compound & space group & case & method & volume [Å³/atom] & measured \\
\hline
Ag8SnGe3 & P1 & - & SevenNet-l3i5 (machine-learned potential) & 18.9 & - \\
Bi2O2Se & I4/mmm & +3% biaxial strain in the (110) plane & B1WC & 18.7 & unstrained Bi2O2Se (I4/mmm): volume 18.49 Å³/atom (diffraction) \\
SnLi$_2$I$_6$ & R-3, no. 148 & - & vdW-DF3-opt2 & 33.8 & - \\
magnesium selenate (MgSeO$_4$) & I-4, no. 82 & -1.5% (001) biaxial strain & DFT (PBEsol) & 18.5 & - \\
A15 Ta3Au & Pm-3n & - & r2SCAN+rVV10 & 17.5 & volume 17.78 Å³/atom (diffraction) \\
Ti2MoPd & P4/mmm & - & EAM (force field) & 16.7 & - \\
alpha′-InAg$_3$ & - & - & DFT-LDA & 17.1 & volume 17.79 Å³/atom (diffraction) \\
SnRhSr & P4/nmm, no. 129 & +1% [110] uniaxial strain & MACE-MPA-0 (machine-learned potential) & 27.4 & - \\